{"compound": "AlBN2", "space_group": "P-4m2", "system": "(001)-plane biaxial strain: -2.4%", "method": "DFT-LDA", "remark": "without LO-TO splitting", "highest phonon wavenumber at q = 0 (without LO–TO splitting) [cm⁻¹]": 986}
{"compound": "Al5GaAs6", "space_group": "Pmm2", "system": "(001)-plane biaxial strain: +3%", "method": "HSE06@PBE", "calculated electronic band gap [eV]": 1.71}
{"compound": "Al3Co2Mn3", "space_group": "P-6m2", "method": "SevenNet-0 (machine-learned potential)", "elastic tensor component C44 [GPa]": 35.86}
{"compound": "Ga2In2SSe3", "space_group": "P3m1", "system": "(0001)-plane biaxial strain: +2.4%", "method": "GW (G0W0 from PBE)", "calculated smallest direct gap [eV]": 0.645}
{"compound": "MoWSe4", "space_group": "P-6m2", "system": "(0001)-plane biaxial strain: -1.2%", "method": "GW (G0W0 from PBE)", "remark": "doubtful", "calculated electronic band gap [eV]": 1.12, "measured": "Mo0.5W0.5Se2 (monolayer, P63/mmc): optical gap = 1.63 eV (monolayer, 12 K, photoluminescence)"}
{"compound": "SnAlSr", "space_group": "P63/mmc", "method": "GGA-PBEsol", "lowest optical phonon frequency at Γ (imaginary shown as negative) [cm⁻¹]": 44.02}
{"compound": "Ni3Pd3Co2Ge8", "space_group": "Pm", "method": "GGA-PBE", "volume [Å³ per atom]": 14.7}
{"compound": "NbTaN2", "space_group": "P-6m2", "method": "vdW-DF-C09", "remark": "doubtful: it includes the strain energy of another functional's geometry", "heat of formation [eV per atom]": -1.67}
{"compound": "wurtzite SiC", "method": "GGA-PBEsol", "directionally averaged hole effective mass (harmonic mean) [m_0]": 0.733, "measured": "SiC (phase not stated): hole mass = 1 m_e"}
{"compound": "AlInN2", "space_group": "P3m1", "system": "+1% [0001] uniaxial strain", "method": "GW (G0W0 from PBE)", "calculated electronic band gap [eV]": 1.64, "measured": "Al0.5In0.5N (alloy, wurtzite, P63mc): optical gap = 2.56 eV (film, sputtered on sapphire, degenerate n-type 10^20-10^21 cm-3, Burstein-Moss shifted)"}
{"compound": "RuIrCuPt", "space_group": "P4mm", "method": "GGA-PBE", "volume [Å³ per atom]": 14.0}
{"compound": "Pb2MgSe3", "space_group": "P-3m1", "method": "PET-MAD-S 1.6 (machine-learned potential)", "volume [Å³ per atom]": 26.4}
{"compound": "AgCo", "space_group": "Fdd2", "method": "GGA-PBE", "calculated electronic band gap [eV]": 0.00}
{"compound": "Ti4Co5Pt", "space_group": "P4/mmm", "system": "+1% biaxial strain in the (001) plane", "method": "SevenNet-l3i5 (machine-learned potential)", "total energy per atom referenced to zero strain [meV per atom]": 1.372, "mean in-plane normal stress in the tension-positive convention [GPa]": 1.700}
{"compound": "La2Ni2Ga3Al", "space_group": "Amm2", "method": "MACE-MPA-0 (machine-learned potential)", "volume [Å³ per atom]": 20.3}
{"compound": "RuFe7", "space_group": "Im-3m", "method": "SevenNet-l3i5 (machine-learned potential)", "heat of formation [eV per atom]": 0.04}